DFT results

According to DFT (PBEsol), WGeSi in I4mm has a density of states within about 0.2 eV of the Fermi level of 0.160 states/eV per atom, a mean Fermi velocity of 4.945 10⁵ m/s, a shear modulus (Hill average) of 167.3 GPa, a Young's modulus (Hill average) of 396.8 GPa, an elastic constant C11 of 385.1 GPa and an elastic constant C12 of 134.4 GPa. At the DFT (r2SCAN) level, ZnSe shows a volume of 23 Å³/atom. When it is measured, the volume is 22.76 Å³/atom (diffraction). According to DFT-LDA, NbTaC2 in R-3m has a volume of 11 Å³/atom. At the PET-OMAD-S (machine-learned potential) level, rock-salt TiC in Fm3̄m (-0.8% biaxial strain in the (110) plane) shows an energy relative to the unstrained cell of 2.028 meV/atom and a mean in-plane stress, positive in tension of -4.131 GPa. At the WC level, TiW₄ in R3̄m shows a density of states within about 0.2 eV of the Fermi level of 0.439 states/eV per atom. At the DFT (r2SCAN) level, VTaC in P3m1 shows an elastic constant C13 of 129.7 GPa, an elastic constant C33 of 481.0 GPa, an elastic constant C44 of 96.27 GPa, a Drude plasma energy (mean over directions) of 2.966 eV, a Drude plasma energy (in the basal plane) of 2.866 eV and a Drude plasma energy (along c) of 3.155 eV. According to DFT (PBEsol), rock-salt ScN (-3.6% biaxial strain in the (001) plane) has a density of states within about 0.2 eV of the Fermi level of 0.037 states/eV per atom, an energy relative to the unstrained cell of 49.89 meV/atom and a mean in-plane stress, positive in tension of -21.77 GPa. According to HSE06@PBE, Bi₂LaO₄Cl in P4/mmm (on the lattice of YBi2O4Cl) has a computed band gap of 2.3 eV. In experiments on unstrained Bi2LaO4Cl (P21/c), the band gap is 2.79 eV (powder, optical absorption edge). At the rev-vdW-DF2 level, SnPb₂Li in Fm3̄m shows a formation energy of 0.0 eV/atom. According to GW (G0W0@PBEsol), Nowotny–Juza MgLiAs (at 10 GPa) has a computed smallest direct gap of 3.551 eV. At the DFT (PBE) level, K₃As in P6₃/mmc shows a computed band gap of 0.2 eV. According to DFT (PBEsol), galena (PbS) (started as Pmmn) has a volume of 26 Å³/atom. Experimentally, it has a volume of 26.06 Å³/atom (250 K, diffraction).